{"compound": "SmS", "space_group": "Fm-3m", "method": "DFT-PBEsol", "volume [Å³ per atom]": 23.0, "experimental value": "volume = 23.15 Å³/atom (diffraction)"}
{"compound": "ordered W0.5Mo0.5Te2", "space_group": "P2_1/m, #11", "method": "r²SCAN+D3(BJ)", "density of states within about 0.4 eV of the Fermi level [states/eV per atom]": 0.260}
{"compound": "Hf3VSe8", "system": "2D form, strained -0.8% along both in-plane axes", "method": "PET-OMAD-S (machine-learned potential)", "energy relative to the unstrained cell [meV/atom]": 1.080, "mean in-plane stress, positive in tension [N/m]": -0.591}
{"compound": "ZrTi3Si2Ge2", "space_group": "Pmm2, #25", "system": "at 16 GPa", "method": "DFT-PBE", "volume [Å³ per atom]": 14.6}
{"compound": "Nb", "space_group": "Im-3m, #229", "method": "DFT (LDA)", "density of states within about 0.2 eV of the Fermi level [states/eV per atom]": 1.493, "mean Fermi velocity [10⁵ m/s]": 5.707}
{"compound": "BaCdF4", "space_group": "P4/mmm", "method": "DFT-PBE", "remark": "doubtful", "lowest optical phonon at the zone centre (negative if imaginary) [cm⁻¹]": 67.26}
{"compound": "SnGeSSe", "system": "sheet, -1% uniaxial strain along a shortest lattice vector", "method": "DFT-PBEsol", "ionization potential [eV]": 4.56}
{"compound": "TiRhCu2Al8", "space_group": "P422, #89", "method": "DFT-PBE", "calculated band gap [eV]": 0.00}
{"compound": "Mn2SiGe", "space_group": "P21", "system": "+1.12% shear strain between [100] and [010]", "method": "DFT-PBE", "calculated band gap [eV]": 0.00}
{"compound": "ScBiMn2O6", "space_group": "R3, #146", "system": "+3.6% uniaxial strain parallel to [0001]", "method": "DFT-PBEsol", "net moment [μB per atom]": 0.80}
{"compound": "SrLaCuO4", "space_group": "I4mm, #107", "method": "DFT-PBEsol", "volume [Å³ per atom]": 12.9}
{"compound": "YScN2", "space_group": "P4/mmm, #123", "method": "DFT (LDA)", "volume [Å³ per atom]": 12.5}
{"compound": "YGe2GaSe5", "space_group": "P3m1, #156", "system": "fixed ScGe2GaSe5 cell", "method": "rVV10", "mean distance to the nearest neighbour [Å]": 2.726, "mean distance from the Y site to its 6 nearest neighbours [Å]": 2.849}
{"compound": "ordered Ga0.25Al0.75N", "space_group": "P3m1, #156", "system": "-1.5% biaxial strain parallel to (0001)", "method": "DFT-PBE", "calculated smallest direct gap [eV]": 3.122, "experimental value": "Ga0.25Al0.75N (alloy, wurtzite, P63mc): band gap = 5.25 eV (film, 300 K, deep-UV photoluminescence)"}
{"compound": "TiZr2S6", "system": "2D form, uniaxial strain of +2.4% in the sheet plane, transverse to the shortest primitive vector, no Poisson relaxation", "method": "HSE03", "electron affinity [eV]": 5.35}
{"compound": "Pb3SnRu2O9", "space_group": "P4/mmm, #123", "system": "+0.5% biaxial strain parallel to (110)", "method": "DFT-PBEsol", "strain normal to the (110) plane [%]": -0.456}
{"compound": "HfSi3O8", "space_group": "Fmm2, #42", "method": "DFT-PBEsol", "volume [Å³ per atom]": 20.4}
{"compound": "Nb2Co3Ag", "space_group": "R-3m", "method": "DFT-PBE", "density of states within about 0.2 eV of the Fermi level [states/eV per atom]": 1.559, "spin polarisation near the Fermi level [%]": -19.44, "largest spin moment on one atom [μB]": 1.316}
{"compound": "La6Mn23C", "space_group": "Fm-3m", "method": "DFT-PBE", "largest spin moment on one atom [μB]": 2.820}
{"compound": "A15 V3Si", "space_group": "Pm-3n", "system": "+1% biaxial strain in the (001) plane", "method": "PW91", "density of states within about 0.2 eV of the Fermi level [states/eV per atom]": 1.484}
{"compound": "antiferrodistortive SrTiO3", "system": "-0.75% biaxial strain parallel to (001)", "method": "GLLB-SC", "calculated band gap [eV]": 4.10, "experimental value": "unstrained SrTiO3 (perovskite, I4/mcm): band gap = 3.26 eV (single crystal, 3 K, optical absorption)"}
{"compound": "Tl12NFBr8", "space_group": "P4/m, #83", "system": "applied [001]–[100] shear of +1.5%", "method": "DFT-PBE", "hole mass (harmonic mean over directions) [m_e]": 0.450, "energy relative to the unstrained cell [meV/atom]": 0.186, "shear stress [GPa]": 0.092}
{"compound": "ordered Sc0.5Al0.5N", "space_group": "P3m1, #156", "method": "DFT-PBE", "hole mass (harmonic mean over directions) [m_e]": 4.746}
{"compound": "TaSiC2", "space_group": "Pm, #6", "method": "MACE-MPA-0 (machine-learned potential)", "bulk modulus [GPa]": 170}